Simulation summary

NiPt3Ge2Si2 [#6] by GGA-PBE -> volume 15 Å^3/atom
Re2SSe3 [P3m1] by GGA-PBE (remark: doubtful: it includes the strain energy of another functional's geometry) -> ΔH_f -0.1 eV atom⁻¹
Mg3ZnSe4 [P3m1] by WC -> ΔH_f -1.1 eV atom⁻¹
SnHgSeTe [#187] by PBE0 (remark: doubtful: the run may have ended in a false, metastable or unconverged electronic or spin state) -> computed direct band gap 0.555 eV
ZrHfCN [#160], -2.25% biaxial strain parallel to (0001), zero out-of-plane strain by GGA-PBEsol -> near-Fermi-level density of states (DOS, window half-width ≈ 0.2 eV) 0.238 states/eV per atom, average electron speed at the Fermi level 8.550 10⁵ m/s, ΔE vs. the undeformed cell 25.24 meV/atom, avg. in-plane stress (+ = tension) -15.69 GPa
SnGeSb4Te8, free-standing 2D crystal, +4% equibiaxial in-plane strain by DFT-LDA -> computed direct band gap 0.627 eV
ReNbS2Te2 [#187] by PBE+D3(BJ) -> ΔH_f -0.6 eV atom⁻¹
In2PAs [#115], +2.25% biaxial strain parallel to (001) by GFN1-xTB (tight binding) -> volume 28 Å^3/atom
SiGeS4 [#4] by GGA-PBE -> computed E_g 1.9 eV
CuGe2N3 [#36], -1.6% biaxial strain parallel to (001) by PET-MAD-S 1.6 (machine-learned potential) -> ΔE vs. the undeformed cell 6.699 meV/atom, avg. in-plane stress (+ = tension) -6.104 GPa
Zn7S5Se2 [I-4m2] by SCAN (remark: doubtful: it includes the strain energy of another functional's geometry) -> ΔH_f -0.9 eV atom⁻¹
Sn4SSeTe2 [#12] by PET-OMAD-S (machine-learned potential) -> bulk elastic modulus 49 GPa
cesium silver indium chloride (Cs2AgInCl6) [#225], constrained to the Cs2AgInBr6 lattice by GGA-PBE -> average nearest-neighbor distance 2.923 angstrom, average distance from the Cl site to its 2 nearest neighbors 2.803 angstrom
Ge2PBr, sheet, +1% biaxial strain in its plane by HSEsol -> ionization energy 5.9 eV
α-germanium selenide by rev-vdW-DF2 -> volume 24 Å^3/atom; vs measured: volume = 22.91 Å³/atom (diffraction)
barium monogermanide (BaGe) [#63], under uniaxial strain of -2% in the [100] direction by GGA-PBE -> computed E_g 0.0 eV
MoWO6 [#25] by SevenNet-0 (machine-learned potential) -> volume 15 Å^3/atom
CdCaAsI [#25], constrained to the CaMgAsI lattice by HSE06@PBE -> computed E_g 1.7 eV
SrBaO2 [#166], [0001]–[11-20] shear strain: +2.25% by rigid-ion Morse (force field) (remark: without LO-TO splitting) -> highest Γ-point phonon frequency 438 cm^-1
Cu2Mn2AsBi [#99] by SevenNet-l3i5 (machine-learned potential) (remark: without LO-TO splitting) -> highest Γ-point phonon frequency 190 cm^-1
Mn2SeTe [#8], -1% biaxial strain parallel to (010) by GGA-PBEsol -> lattice constant a 7.076 angstrom, b 4.261 angstrom, cell parameter along the c axis 6.989 angstrom, ρ_calc 5.218 g/cm³, average nearest-neighbor distance 2.494 angstrom, shortest bond length from Te to its first coordination sphere 2.634 angstrom
Si7C4Ge3 [#44], +1.5% biaxial strain parallel to (001) by GGA-PBEsol -> volume 14 Å^3/atom
ReMoSSe3 [#156] by DFT-LDA -> volume 19 Å^3/atom
cubic Laves phase Ni2La by GGA-PBE -> volume 17 Å^3/atom; vs measured: volume = 16.56 Å³/atom (diffraction)
ZrPdS4 [P2/m] by r2SCAN+rVV10 -> m_e* 0.38 m₀
IrAl2 [P4/mmm], +0.5% uniaxial strain along [110] by revPBE -> near-Fermi-level density of states (DOS, window half-width ≈ 0.2 eV) 0.316 states/eV per atom, average electron speed at the Fermi level 8.591 10⁵ m/s
AlNaCs2Cl6 [#225], -1% biaxial strain parallel to (001) by SevenNet-l3i5 (machine-learned potential) -> volume 28 Å^3/atom
InSnPBr [R3m] by rVV10 -> ρ_calc 5.110 g/cm³, average nearest-neighbor distance 2.895 angstrom, lattice constant a 4.118 angstrom, cell parameter along the c axis 22.86 angstrom, average distance from the In site to its 6 nearest neighbors 3.041 angstrom
ThPt2Si2 [P4/nmm], -2% biaxial strain in the (001) plane by r²SCAN -> near-Fermi-level density of states (DOS, window half-width ≈ 0.2 eV) 0.322 states/eV per atom, avg. in-plane stress (+ = tension) -4.709 GPa
Al2InBSb4 [#156] by WC -> near-Fermi-level density of states (DOS, window half-width ≈ 0.2 eV) 0.083 states/eV per atom
Ta2Se5 [#65] by GGA-PBE -> ρ_calc 6.235 g/cm³, average nearest-neighbor distance 2.517 angstrom, lattice constant a 5.165 angstrom, b 15.59 angstrom, cell parameter along the c axis 5.006 angstrom, first-shell ⟨d⟩ at the Se site 2.555 angstrom
iron phosphorus trisulfide (FePS3) [#12], +1.5% biaxial strain parallel to (001) by rVV10 -> lattice constant a 6.039 angstrom, b 10.50 angstrom, cell parameter along the c axis 6.656 angstrom, ρ_calc 3.022 g/cm³, average nearest-neighbor distance 2.161 angstrom, shortest bond length from Fe to its first coordination sphere 2.529 angstrom; vs measured: FePS3 (C2/m): a = 5.934, b = 10.294, c = 6.709 Å (single crystal, single-crystal XRD, on the paper's own axes); unstrained FePS3 (C2/m): density = 3.1 g/cm³ (X-ray density, X-ray diffraction)